At the HISS+SOC level, Au2GeSb [R3m] shows an atomic volume of 21 A^3/atom.
At the DFT-LDA level, chalcopyrite ZnGeAs2 [I-42d] shows a calculated direct gap E_g,dir of 0.222 eV. Experimentally, it has a band gap of 1.15 eV.
According to rev-vdW-DF2, CaLa2GeN [P4/mmm] (on the lattice of CaLa2SnN) has a density of states N(E) averaged over approximately E_F ± 0.2 eV of 0.450 states/eV per atom.
At the DD-r2SCANH level, MgTe [F-43m] (-3% biaxial strain in the (111) plane) shows a calculated direct gap E_g,dir of 3.915 eV. Experimentally, unstrained MgTe (F-43m) has a band gap of 3.6 eV.
According to r2SCAN meta-GGA, Sc2GeC [R3m] has a formation energy per atom of -0.8 eV per atom.
At the DFT (PBEsol) level, La3Au3SbAs2H3 [R3] shows a transverse sound velocity v_t of the polycrystalline aggregate of 2.218 km s⁻¹ and a Debye temperature (elastic) of 276.5 K.
At the PBEsol+D3(BJ)-ATM level, AuAgCl6 [R-3] (-0.5% biaxial strain in the (0001) plane) shows an atomic volume of 22 A^3/atom.
At the TM level, PtCoSi [F-43m] shows a formation energy per atom of -0.5 eV per atom.
According to HSE12, Na2MgZrSe4 [P2/m] has a calculated direct gap E_g,dir of 1.776 eV.
According to r2SCAN meta-GGA, Ga4P2AsSb [I-42m] has an atomic volume of 23 A^3/atom.
According to HSE06 hybrid DFT, HfPd2 [I4/mmm] has a calculated electronic band gap of 0.0 eV.
At the DFT-LDA level, C2Ge7Si3 [P3m1] shows a density of states N(E) averaged over approximately E_F ± 0.4 eV of 0.155 states/eV per atom.
According to OFR2, ZnV2O6 [Amm2] (at 8 GPa) has an atomic volume of 13 A^3/atom. Measurements on ZnV2O6 (C2) at ambient pressure find a volume of 11.07 Å³/atom (diffraction).
According to SevenNet-0 (machine-learned potential), Ir2PdMg3 [Cmmm] (remark: without LO-TO splitting) has a highest Γ-point phonon frequency of 289 cm-1.
At the PBEsol+DMFT level, CaMgVI6 [P312] ((0001) plane strained biaxially by +1%) shows a largest local d moment surviving at long times in the paramagnet of 3.016 μB and a largest instantaneous d-shell magnetic moment of 3.099 μB.
According to HSE06 hybrid DFT, Mo2RhCo [Pmmm] (+3.6% strain along [001], no Poisson relaxation) has a calculated electronic band gap of 0.0 eV.
According to DFT (PBEsol), KLiTl2O2 [Cm] has an electron effective mass of 0.45 m0.
At the PBEsol+U level, Cs2MoOBr5 [I4mm] ((001) plane strained biaxially by -1.5%) shows a net magnetic moment μ of 0.1 μB/atom.
At the r2SCAN meta-GGA level, RhCu2Mg3 [P4/mmm] shows a D_calc of 5.569 g/cm3, an average nearest-neighbor distance ⟨d_NN⟩ of 2.686 Å, an a-axis lattice constant of 3.126 Å, a unit cell dimension c of 9.244 Å and a mean distance between the copper site and the 14 closest atoms of 2.885 Å.
At the DFT (PBEsol) level, Ca4PbTe5 [I4/mmm] (+3.6% shear strain between [100] and [001]) shows a lowest zone-centre optic mode frequency (negative when imaginary) of 26.81 cm-1.
According to r2SCAN meta-GGA, RuGa2 [Fddd] (-1% biaxial strain in the (100) plane) has a lowest zone-centre optic mode frequency (negative when imaginary) of 74.16 cm-1, an isotropic average of the lattice thermal conductivity tensor at 300 K of 8.697 W/m·K and an isotopically pure lattice thermal conductivity κ_pure at 300 K, averaged over x, y and z of 8.959 W/m·K. As measured, unstrained RuGa2 (Fddd) has a thermal conductivity of 7 W/(m K) (polycrystal, 95% dense, 295 K, laser flash).
According to DFT-LDA, CaBi2SnO6 [R3] has an atomic volume of 14 A^3/atom.
According to MS-PBEl, Hg4S3Se [I4/mmm] has a formation energy per atom of 0.1 eV per atom.
According to DFT (PBEsol), ScGe [Cmcm] ((001) plane strained biaxially by +0.8%) (remark: without LO-TO splitting) has a highest Γ-point phonon frequency of 265 cm-1.
At the r2SCAN meta-GGA level, Pt3Rh [Pm-3m] (at 6 GPa) shows an a-axis lattice constant of 3.879 Å, a D_calc of 19.58 g/cm3, an average nearest-neighbor distance ⟨d_NN⟩ of 2.743 Å, a minimum first-shell distance around Pt of 2.743 Å, a longest center-to-vertex distance in the Pt coordination polyhedron of 2.743 Å and a volumetric change of -2.051 %.
At the PET-OMAD-S (machine-learned potential) level, GaAlAsBi [P3m1] shows a Hill shear modulus of 22.76 GPa, a polycrystalline Young's modulus (Hill) of 59.31 GPa, a single-crystal elastic constant C11 of 77.97 GPa, a single-crystal elastic constant C12 of 38.18 GPa, a single-crystal elastic constant C13 of 30.28 GPa and a single-crystal elastic constant C33 of 99.36 GPa.
At the DFT (PBEsol) level, ScZr2Al [I4/mmm] shows a Debye temperature (elastic) of 359.7 K.
According to HSE06 hybrid DFT, NaBiSeTe [R3m] has an atomic volume of 30 A^3/atom.
According to PET-MAD-S 1.6 (machine-learned potential), Ag3TaS3Te [R3m] has a single-crystal elastic constant C44 of 11.25 GPa, a ν (Hill average) of 0.258, an isotropic aggregate V_P of 2.649 km s⁻¹, a transverse sound velocity v_t of the polycrystalline aggregate of 1.513 km s⁻¹ and a Debye temperature (elastic) of 162.4 K.
At the r2SCAN meta-GGA level, Sr3InO [Pm-3m] shows a formation energy per atom of -1.5 eV per atom.
At the DFT (PBEsol) level, Ba2AgO2Cl [R-3m] (remark: without LO-TO splitting) shows a highest Γ-point phonon frequency of 548 cm-1.
According to DFT (PBEsol), PbHgSTe [Cm] (remark: doubtful) has a calculated electronic band gap of 0.2 eV.